GGA-PBEsol predicts that Y2BaO4 (space group #227) (+2.25% biaxial strain in the (110) plane, other dimensions held) has a theoretical bandgap of 3.19 eV.

r²SCAN gives AlScYN3 (space group #12) a mean atomic volume of 11.5 Å³/atom.

r²SCAN predicts that AlSb has a directionally averaged lattice thermal conductivity κL at 300 K of 62.27 W/(m K) and a Tr(κL)/3 at 300 K with zero isotopic mass variance of 65.71 W/(m K). As measured, AlSb (F-43m) has a thermal conductivity of 57 W/(m K) (300 K, handbook value).

SG4 gives ordered CdS0.2Te0.8 (space group #82) (remark: doubtful) a low-frequency dielectric constant of 11.8.

GGA-PBEsol gives ordered Ti0.5Zr0.5Si (space group #12) a mean atomic volume of 15.9 Å³/atom.

GGA-PBEsol gives PtAl5 (space group C2/m) a longitudinal sound speed in the polycrystalline material of 5.550 km s⁻¹, a polycrystalline transverse sound velocity of 2.942 km s⁻¹ and a Debye temperature (elastic) of 394.1 K.

GGA-PBEsol predicts that Ga3Al3P4As2 (space group #156) has an elastic constant C13 of 40.48 GPa, an elastic constant C33 of 161.0 GPa, an elastic constant C44 of 40.69 GPa, a Poisson's ratio (Hill) of 0.258, an empirically estimated Vickers hardness of 7.002 GPa and a longitudinal sound speed in the polycrystalline material of 6.201 km s⁻¹.

r²SCAN gives BaCoNiSb2 (space group I-4m2) an enthalpy of formation of -0.48 eV atom⁻¹.